rigid-ion Morse (force field) run on SnSi2O6 [C2], +1% [100] uniaxial strain finished: energy relative to the unstrained cell = 0.196 meV/atom, uniaxial stress, positive in tension = 0.481 GPa
DFT (r2SCAN) run on PbHfS3 [Pm-3m] finished: volume = 24 Å³ per atom [experiment: PbHfS3 (Pnma): volume 23.40 Å³/atom (diffraction)]
DFT (PBE) run on full-Heusler MnRu2Si finished: density of states within about 0.2 eV of the Fermi level = 0.577 states/eV per atom, mean Fermi velocity = 2.958 10⁵ m/s, spin polarisation near the Fermi level = 95.66 %, largest spin moment on one atom = 2.795 μB
DFT (PBEsol) run on Ra2SrP2O8 [R-3m] finished: density = 6.348 g/cm³, mean distance to the nearest neighbour = 1.794 Å, lattice constant a = 5.592 Å, lattice constant c = 21.14 Å, mean distance from the Ra site to its 10 nearest neighbours = 2.882 Å
DFT (PBEsol) run on rock-salt ZrN [Fm-3m] finished: elastic constant C44 = 126.2 GPa, Poisson's ratio (Hill average) = 0.247, longitudinal speed of sound in a polycrystal = 8.125 km/s, transverse speed of sound in a polycrystal = 4.708 km/s, elastic Debye temperature = 684.7 K [experiment: C44 138 GPa (295 K, neutron scattering), Poisson's ratio 0.25, Debye temperature 515 K (B1, calorimetric, computed per mole of metal atoms only, low-temperature specific heat)]
SevenNet-0 (machine-learned potential) run on CuZnO2 [Ima2] finished: shear modulus (Hill average) = 23.37 GPa, Young's modulus (Hill average) = 66.18 GPa, highest zone-centre vibration of the computed cell = 491.0 cm⁻¹, energy relative to the P-4m2 order = -4.800 meV/atom
HSE06@PBE run on InGaSe2 [P3m1] finished: calculated band gap = 1.2 eV
DFT (PBEsol) run on MgMnSc2 [Pmm2], P = 8 GPa finished: lattice constant a = 2.888 Å, lattice constant b = 4.479 Å, lattice constant c = 5.430 Å, density = 3.998 g/cm³, mean distance to the nearest neighbour = 2.767 Å, mean distance from the Mn site to its 12 nearest neighbours = 2.904 Å
DFT (PBEsol) run on ScInAlN3 [Cm], (001) in-plane biaxial strain of -1.2% finished: energy relative to the unstrained cell = 3.730 meV/atom, mean in-plane stress, positive in tension = -4.543 GPa
DFT (PBE) run on Zn6S4SeTe [P3m1] finished: formation energy = -0.7 eV per atom
DFT (r2SCAN) run on V3W [Fm-3m] finished: density of states within about 0.2 eV of the Fermi level = 1.341 states/eV per atom, mean Fermi velocity = 4.443 10⁵ m/s
PBE+D3(BJ) run on gold dioxide [Cmcm] finished: density of states within about 0.2 eV of the Fermi level = 0.770 states/eV per atom
PBE+D3(BJ) run on Ag2Bi3 [P-3m1] finished: density of states within about 0.2 eV of the Fermi level = 0.427 states/eV per atom, shear modulus (Hill average) = 9.14 GPa, Young's modulus (Hill average) = 26.13 GPa, elastic constant C11 = 73.86 GPa, elastic constant C12 = 58.92 GPa, elastic constant C13 = 55.21 GPa
DFT (PBE) run on TlAuNAs [R3m], P = 3 GPa finished: density of states at the Fermi level = 0.487 states/eV per atom, mean Fermi velocity = 6.672 10⁵ m/s
hybrid DFT (HSE06) run on La2ScAlO6 [P4/mmm], at 1.5 GPa finished: calculated band gap = 4.4 eV
r²SCAN+rVV10 run on InGaS2 [P63mc] finished: mean electron effective mass = 0.19 electron masses
DFT (PBE) run on VCo2NiSi2 [Pmc21], +2.4% biaxial strain in the (001) plane, other dimensions held finished: mean distance to the nearest neighbour = 2.344 Å, shortest distance from Co to its first shell of neighbours = 2.255 Å, longest distance from Co to its first shell of neighbours = 2.327 Å
PBE+U run on Ca3TbNiO6 [R-3c] finished: formation energy = -2.9 eV per atom
MACE-MPA-0 (machine-learned potential) run on W4Cr3 [C2/m] finished: bulk modulus = 306 GPa
DFT (PBEsol) run on Cd3SeTe2 [Cm], -1% [001] uniaxial strain finished: calculated band gap = 0.5 eV
r²SCAN+D3(BJ) run on AlGa3O6 [R3], (0001) in-plane biaxial strain of +3% finished: hole mass (harmonic mean over directions) = 1.678 m_e
DFT (LDA) run on AgIn4 [I4/mmm] finished: density of states within about 0.2 eV of the Fermi level = 0.414 states/eV per atom
r²SCAN+rVV10 run on YPb2TaO6 [Amm2] finished: lowest optical phonon at the zone centre (negative if imaginary) = 46.88 cm⁻¹
DFT (PBE) run on MgCd3Zn2S6 [P3m1], -0.75% [1-100] uniaxial strain finished: volume = 23 Å³ per atom
MACE-MPA-0 (machine-learned potential) run on anatase-type ZrO2 [I41/amd], -2.25% uniaxial strain along [001] finished: volume = 15 Å³ per atom [experiment: unstrained ZrO2 (P21/c): volume 11.70 Å³/atom (diffraction)]
DFT (PBEsol) run on SbInNi2O6 [R3], (0001) in-plane biaxial strain of +3% finished: lattice constant a = 5.360 Å, lattice constant c = 13.51 Å, density = 6.666 g/cm³, mean distance to the nearest neighbour = 2.049 Å, shortest distance from In to its first shell of neighbours = 2.133 Å, longest distance from In to its first shell of neighbours = 2.294 Å [experiment: unstrained SbInNi2O6 (trigonal corundum-related Ni3TeO6 type, R3): a = 5.217, c = 14.017 Å (295 K, hexagonal setting, X-ray powder diffraction)]
DFT (PBE) run on TaNb3Sb4 [Pmm2] finished: density = 9.162 g/cm³, mean distance to the nearest neighbour = 2.805 Å, lattice constant a = 3.731 Å, lattice constant b = 3.753 Å, lattice constant c = 12.26 Å, mean distance from the Sb site to its 6 nearest neighbours = 2.815 Å
MACE-MPA-0 (machine-learned potential) run on Cu2InGaO4 [P-3m1] (remark: without LO-TO splitting) finished: highest zone-center phonon frequency = 658 cm⁻¹
DFT (PBE) run on K4Li2AsP [Amm2], (001) in-plane biaxial strain of +3% finished: volume = 31 Å³ per atom
DFT (PBE) run on CdCo2O3 [C2/m] finished: shortest distance from Cd to its first shell of neighbours = 2.364 Å, longest distance from Cd to its first shell of neighbours = 2.385 Å
DFT (r2SCAN) run on TiW2NbC4 [Pmm2], P = 5 GPa finished: longest distance from Nb to its first shell of neighbours = 2.259 Å, change in volume = -1.592 %
DFT (PBE) run on MoGeSi [P4mm] (remark: doubtful: it includes the strain energy of another functional's geometry) finished: formation energy = -0.3 eV per atom